## SrCaSi2N4 in Pc
r2SCAN results
average volume per atom: 12.6 Å³ per atom

## Hg3O2Cl2 in P21/c
r²SCAN+rVV10 results
average volume per atom: 19.4 Å³ per atom
experiment: volume = 19.73 Å³/atom (diffraction)